Computed values

HSE06 run on CsCeCuSe₃ in Cmcm finished: calculated E_g (direct) = 1.74 eV
HSE06 run on α-manganese monotelluride in P6₃/mmc finished: calculated E_g (direct) = 2.14 eV; vs experimental value: smallest direct gap 1.3 eV (NiAs type, approximate)
r²SCAN run on BeV₂O₆ in I4/mmm finished: calculated E_g (direct) = 3.06 eV
r2SCAN+rVV10 run on K₂CuFeBr₆ in P2₁/c finished: calculated E_g (direct) = 0.32 eV
HSE06 run on Ga2AlTe3 in C2/m finished: calculated E_g (direct) = 1.96 eV
HSE06 run on KAcTe₂ in R-3m finished: calculated E_g (direct) = 2.98 eV
r²SCAN run on VO₂ (vanadium(IV) oxide) in R-3 finished: calculated E_g (direct) = 0.68 eV
HSE06 run on InS (indium(II) sulfide) in R-3m finished: calculated E_g (direct) = 1.38 eV; vs experimental value: InS (Pnnm): smallest direct gap 2.45 eV (single crystal, 290 K, electroreflectance)
HSEsol run on NbS₄ in C2/c finished: calculated E_g (direct) = 1.34 eV, mass per unit volume = 3.09 g/cm^3; vs experimental value: NbS4 (amorphous): density 3.38 g/cm³ (mechanochemically prepared powder, gas pycnometry)
r2SCANh run on NaSbO2 in C2/c finished: calculated E_g (direct) = 2.46 eV, calculated band gap including spin-orbit coupling = 2.40 eV, mass per unit volume = 4.76 g/cm^3, decomposition energy ΔE_d (compound minus competing phases) = 18 meV atom⁻¹
r²SCAN run on CsYZnF₆ in Imma finished: calculated E_g (direct) = 5.22 eV
r2SCANh run on MgSnP₂ in Cmmm finished: calculated E_g (direct) = 1.43 eV, mass per unit volume = 3.25 g/cm^3, decomposition energy ΔE_d (compound minus competing phases) = 67 meV atom⁻¹
HSE06 run on K₂OsO₄ (potassium osmate(VI)) in P-62m finished: calculated E_g (direct) = 2.54 eV
HSE06 run on Ba₃Ti₃O₆(BO₃)₂ in P31m finished: calculated E_g (direct) = 4.58 eV
HSE06+D3 run on LaBiS₃ in Pnma finished: calculated E_g (direct) = 2.14 eV, mass per unit volume = 6.26 g/cm^3, decomposition energy ΔE_d (compound minus competing phases) = 23 meV atom⁻¹
HSE06 run on LiCu2VSe4 in Pma2 finished: calculated E_g (direct) = 1.72 eV
r2SCAN+U run on Bi₂AlCrO₆ in Pc finished: calculated E_g (direct) = 2.79 eV
HSE06 run on antiferrodistortive strontium titanium trioxide finished: calculated E_g (direct) = 3.41 eV, mass per unit volume = 5.16 g/cm^3; vs experimental value: band gap 3.26 eV (perovskite, single crystal, 3 K, optical absorption); SrTiO3 (cubic, Pm-3m): density 5.11 g/cm³
PBE0 run on CsTlF₂ in Fd-3m finished: calculated E_g (direct) = 5.77 eV, calculated band gap including spin-orbit coupling = 5.58 eV, mass per unit volume = 6.22 g/cm^3, decomposition energy ΔE_d (compound minus competing phases) = 44 meV atom⁻¹
HSE06 run on SrSnS2 in P41212 finished: calculated E_g (direct) = 0.77 eV
r2SCAN+rVV10 run on TlFeSbCl6 in P-1 finished: calculated E_g (direct) = 0.64 eV
HSE06 run on H2TeO4 in P21/c finished: calculated E_g (direct) = 3.69 eV
HSE06 run on Tl2HfF6 in Amm2 finished: calculated E_g (direct) = 5.45 eV, mass per unit volume = 7.08 g/cm^3, decomposition energy ΔE_d (compound minus competing phases) = 85 meV atom⁻¹
r2SCAN+rVV10 run on CaBiI₃ in C2/m finished: calculated E_g (direct) = 1.07 eV
r2SCAN+rVV10 run on Cs₅V₂Cl₉ in F222 finished: calculated E_g (direct) = 2.58 eV
HSE06 run on ilmenite-type silver metaantimonate finished: calculated E_g (direct) = 1.59 eV; vs experimental value: AgSbO3 (Fd-3m): band gap 2.3 eV (powder, spectroscopic ellipsometry)
r2SCAN+D4 run on CH₃PCl₃ in P1 finished: calculated E_g (direct) = 3.27 eV
r2SCANh run on ordered CaGe₀.₅Si₀.₅N₂ in I-4 finished: calculated E_g (direct) = 5.08 eV, mass per unit volume = 3.94 g/cm^3
PBE run on 4H-ZnS in P63mc finished: calculated E_g (direct) = 2.05 eV; vs experimental value: band gap 3.85 eV (4H)
HSE06 run on ZnBe₄O₅ in P2₁ finished: calculated E_g (direct) = 6.86 eV, mass per unit volume = 3.94 g/cm^3, decomposition energy ΔE_d (compound minus competing phases) = 41 meV atom⁻¹
HSE06 run on CuI (copper monoiodide) in P-3m1 finished: calculated E_g (direct) = 2.90 eV; vs experimental value: CuI (F-43m): band gap 2.95 eV
r2SCAN+U run on Hf₂VF₁₀ in Pmmm finished: calculated E_g (direct) = 0.60 eV